orthorhombic La4PSbAs2 (space group Cmmm), -1.5% biaxial strain parallel to (001); TM; DOS within ~0.2 eV of EF: 0.110 states/eV per atom
orthorhombic MgCuPI (space group Pmm2); r2SCAN meta-GGA; DOS within ~0.2 eV of EF: 0.473 states/eV per atom; Fermi velocity averaged over the Fermi surface: 3.295 10⁵ m/s
tetragonal LuCu4 (space group I4/m), constrained to the LuAg4 lattice; BEEF-vdW; DOS within ~0.2 eV of EF: 0.377 states/eV per atom
Ba2BiVN4 (space group P4mm); rSCAN; DOS within ~0.2 eV of EF: 0.159 states/eV per atom
trigonal V2RuNi2Si4 (space group P3m1); PBEsol+SOC; DOS within ~0.2 eV of EF: 0.755 states/eV per atom; largest on-site spin moment: 0.519 Bohr magnetons; maximum on-site orbital magnetic moment (absolute value): 0.016 Bohr magnetons
orthorhombic Co4CuRhAl2 (space group Cmmm); r2SCAN meta-GGA; DOS within ~0.2 eV of EF: 0.521 states/eV per atom; degree of spin polarisation around EF: -34.31 %; largest on-site spin moment: 1.585 Bohr magnetons
monoclinic Ba3Ag3AuIn2 (space group Cm), (100)-plane biaxial strain: +1%, cell clamped out of plane; r2SCAN meta-GGA; DOS within ~0.2 eV of EF: 0.625 states/eV per atom; strain-induced change in total energy: 1.162 meV/atom; average in-plane stress (σxx + σyy)/2 (tensile > 0): 0.775 GPa
trigonal UCu2P2 (space group P-3m1), +2.25% biaxial strain parallel to (10-10); r2SCAN meta-GGA; DOS within ~0.2 eV of EF: 0.350 states/eV per atom; degree of spin polarisation around EF: 88.08 %; largest on-site spin moment: 2.092 Bohr magnetons; vs measured: unstrained UCu2P2 (P-3m1): ordered moment = 2 μB (for U)
rhombohedral AgIn (space group R-3m); SCAN; DOS within ~0.2 eV of EF: 0.353 states/eV per atom; Fermi velocity averaged over the Fermi surface: 11.97 10⁵ m/s
Ti5Al3 (space group Cmmm); HISS+SOC; DOS within ~0.2 eV of EF: 0.608 states/eV per atom
hexagonal Ti4MgSiC2 (space group P-6m2); r²SCAN+SOC; DOS within ~0.2 eV of EF: 0.467 states/eV per atom
rhombohedral Pt2Au3 (space group R-3m), at p = 4 GPa; WC; DOS within ~0.2 eV of EF: 0.456 states/eV per atom
Co3CuIn2 (space group P3m1); HSE06 hybrid DFT; DOS within ~0.2 eV of EF: 0.240 states/eV per atom; degree of spin polarisation around EF: 3.82 %; largest on-site spin moment: 2.307 Bohr magnetons
SrVB4 (space group P6/mmm), on the lattice of SrTiB4; r2SCAN meta-GGA; DOS within ~0.2 eV of EF: 0.401 states/eV per atom
rhombohedral ScNiCr2O6 (space group R3); r2SCAN meta-GGA; DOS within ~0.2 eV of EF: 0.449 states/eV per atom; degree of spin polarisation around EF: 100 %; largest on-site spin moment: 2.645 Bohr magnetons
V3Ru2Fe (space group P4/mmm), at 12 GPa; SCAN+rVV10; DOS within ~0.2 eV of EF: 0.966 states/eV per atom; degree of spin polarisation around EF: 22.38 %; largest on-site spin moment: 1.486 Bohr magnetons
Ti4MoGeSi2 (space group Imm2); OFR2; DOS within ~0.2 eV of EF: 0.618 states/eV per atom
cubic LaZn5 (space group F-43m); HSE06 hybrid DFT; DOS within ~0.2 eV of EF: 0.290 states/eV per atom
monoclinic HfNbS4 (space group P2/m); r²SCAN+D3(BJ); DOS within ~0.2 eV of EF: 0.398 states/eV per atom
W2Pt4Ni3 (space group C2/m), -2.4% uniaxial strain along [100]; r2SCAN meta-GGA; DOS within ~0.2 eV of EF: 0.442 states/eV per atom; strain-induced change in total energy: 7.432 meV/atom; applied uniaxial stress (σ > 0 for tension): -7.181 GPa
orthorhombic Co2PtCu4 (space group Imm2); DFT (PBEsol); DOS within ~0.2 eV of EF: 0.905 states/eV per atom; degree of spin polarisation around EF: -60.22 %; largest on-site spin moment: 1.655 Bohr magnetons
tetragonal WZnAl2 (space group I4/mmm); vdW-DF-cx; DOS within ~0.2 eV of EF: 0.081 states/eV per atom
monoclinic Fe2Pt2CuNi2 (space group C2/m); TM; DOS within ~0.2 eV of EF: 0.798 states/eV per atom; degree of spin polarisation around EF: -58.45 %; largest on-site spin moment: 2.854 Bohr magnetons
rhombohedral ScRh4In3 (space group R-3m); HSEsol (remark: doubtful: the average over energy may be far from the value at the Fermi level itself, and can even change the other way); DOS within ~0.2 eV of EF: 0.273 states/eV per atom